Computed values

## lanthanum iridium oxide LaIr2O6 (P-31m)
DFT (r2SCAN) results
volume: 13.6 Å³/atom

## LiBaN (Pnma)
DFT (r2SCAN) results
bulk modulus: 44 GPa

## Sb3Te2S2 (C2/m)
r2SCAN+rVV10 results
volume: 29.6 Å³/atom

## hafnium tungsten oxide HfWO4 (C2/m)
hybrid DFT (HSE06) results
computed least direct gap: 1.54 eV
computed band gap with spin-orbit coupling: 1.00 eV

## Ag2Ga2Se3S (C2)
DFT (r2SCAN) results
density: 5.42 g/cm³
energy above competing phases: 2 meV/atom
cohesive energy: 3.31 eV/atom

## intermetallic Th2OsSn (P21/m)
derived from the RPA on the volume (on r2SCAN's orbitals) results
mass of Th per volume by the RPA: 7.16 g/cm³

## hafnium zirconium nitride HfZr5N6 (P63/mcm)
DFT (r2SCAN) results
shear modulus: 179 GPa
Young's modulus: 436 GPa

## barium bismuth oxide Ba8Bi4O17 (Cm)
r2SCAN with spin-orbit coupling results
share of Rashba's pattern in the conduction edge's spins in r2SCAN: 47 %
share of the conduction edge's spins on one axis in r2SCAN: 60 %
overall share of the conduction edge's spins on one axis in r2SCAN: 60 %
valley splitting of the valence edge in r2SCAN: 0.000 meV

## TiO2(B) (C2/m)
hybrid DFT (HSE06) results
formation energy: -3.21 eV/atom
observed: TiO2 (phase not stated): formation enthalpy -218 kcal/mol, or -3.151 eV/atom (298 K)

## orthorhombic Ag3Sn
DFT (r2SCAN) results
volume: 18.8 Å³/atom
observed: volume 18.49 Å³/atom (diffraction)

## K2Ag2SnSe4 (P2/c), (100) surface
r2SCAN+rVV10 results
remark: may be polar
surface energy: 0.80 J/m2

## anti-Ruddlesden-Popper Ca4Sb2O (I4/mmm)
GW (G0W0@HSE06) results
computed band gap: 2.18 eV